First-principles data

According to PET-OMat-S (machine-learned potential), tetragonal GeHf5N8 [I-4] (-2.25% biaxial strain parallel to (001)) has a V/N of 15 Å³ per atom.

According to PBEsol, hexagonal Zr2TiC [P63/mmc] (-0.8% biaxial strain parallel to (0001)) has a V/N of 17 Å³ per atom.

According to PBE+D3, cubic BaHg [Pm-3m] has a V/N of 36 Å³ per atom.

At the SevenNet-0 (machine-learned potential) level, ScInN2 [P4/mmm] (at 1.5 GPa) shows a V/N of 12 Å³ per atom.

At the PBEsol level, monoclinic YScInN3 [C2/m] (at p = 8 GPa) shows a V/N of 12 Å³ per atom.

According to MS2, L10 PdPt [P4/mmm] has a V/N of 15 Å³ per atom.

According to SevenNet-l3i5 (machine-learned potential), monoclinic W4FeNiB4 [C2/m] has a V/N of 10 Å³ per atom.

According to PBEsol, cubic Sr2SnTiO6 [Fm-3m] (at p = 5 GPa) has a V/N of 12 Å³ per atom.

At the PET-OMat-S (machine-learned potential) level, Ti2GaSeS2 [C2] shows a V/N of 17 Å³ per atom.

At the PBE level, Pb2HfTiO6 [Amm2] shows a V/N of 14 Å³ per atom.

At the SevenNet-l3i5 (machine-learned potential) level, tetragonal CaPd2PAs [P4mm] shows a V/N of 18 Å³ per atom.

According to LDA, trigonal CaMg2Sb2 [P-3m1] (+1.2% biaxial strain parallel to (10-10)) has a V/N of 27 Å³ per atom. As measured, unstrained CaMg2Sb2 (P-3m1) has a volume of 28.51 Å³/atom (diffraction).

According to MACE-MPA-0 (machine-learned potential), monoclinic In5GaN6 [Cm] (under uniaxial strain of -0.8% in the [001] direction) has a V/N of 15 Å³ per atom.

At the PBE level, Y2LuScO6 [P3m1] (+0.75% biaxial strain in the (0001) plane) shows a V/N of 13 Å³ per atom.

At the SevenNet-l3i5 (machine-learned potential) level, tetragonal Ba2SrZr3O9 [P4/mmm] shows a V/N of 15 Å³ per atom.

At the SevenNet-0+D3(BJ) (machine-learned potential) level, PbAl2ZrO6 [R32] shows a V/N of 10 Å³ per atom.

According to PBE, orthorhombic Ge2N2O [Cmc21] (+2% biaxial strain parallel to (100)) has a V/N of 15 Å³ per atom. Measurements on unstrained Ge2N2O (Cmc21) find a volume of 13.68 Å³/atom (diffraction).

According to rev-vdW-DF2, hexagonal CrVSe2Te2 [P-6m2] has a V/N of 22 Å³ per atom.

According to PBEsol, trigonal tantalum monocarbide [P3m1] (at p = 2 GPa) has a V/N of 14 Å³ per atom. Experimentally, TaC (Fm-3m) at ambient pressure has a volume of 11.04 Å³/atom (diffraction).

At the LDA level, monoclinic Hg6S2SeTe3 [Cm] (+2% biaxial strain parallel to (001)) shows a V/N of 30 Å³ per atom.

According to r2SCAN, MnFeNi [P3m1] has a V/N of 10 Å³ per atom.

According to MACE-MPA-0 (machine-learned potential), rhombohedral ErTlSe2 [R-3m] has a V/N of 29 Å³ per atom.

According to PET-MAD-S 1.6 (machine-learned potential), orthorhombic lanthanum gallate [Imma] (-1.6% biaxial strain parallel to (010)) has a V/N of 12 Å³ per atom. As measured, unstrained LaGaO3 (Pnma) has a volume of 11.78 Å³/atom (diffraction).

According to PBEsol, trigonal MgZn7S6Se2 [P3m1] has a V/N of 20 Å³ per atom.

At the PBEsol level, monoclinic PtNi3SiGe3 [Pm] (-0.8% biaxial strain parallel to (001)) shows a V/N of 14 Å³ per atom.

At the LDA level, GeSi2N4 [Pm] (-2% uniaxial strain along [010]) shows a V/N of 11 Å³ per atom.

According to PBE, rhombohedral CuBiF4 [R-3m] has a V/N of 15 Å³ per atom.

At the r2SCAN level, orthorhombic InGaSTe [Fmmm] shows a V/N of 28 Å³ per atom.

According to PBE, orthorhombic Y2Sc3N5 [Immm] has a V/N of 13 Å³ per atom.

At the PBE level, BaMnPBi [I4/mmm] (-4.5% uniaxial strain along [001]) (remark: not the ground state) shows a V/N of 27 Å³ per atom.

At the PBE level, monoclinic Ru2NbVN4 [Cm] (-1.2% biaxial strain parallel to (001)) shows a V/N of 10 Å³ per atom.

At the PBEsol level, orthorhombic Sc2YAlSb4 [Pmmm] (at p = 5 GPa) shows a V/N of 24 Å³ per atom.